CuSe2O5 (C2/c): calculated and measured properties

Volume. Calculations give 13.54 Å³/atom with r2SCAN+rVV10, 13.48 Å³/atom with r2SCAN+U+rVV10, 16.17 Å³/atom with PBE and 14.25 Å³/atom with r2SCAN. Measurements give 13.97 Å³/atom (292 K, diffraction).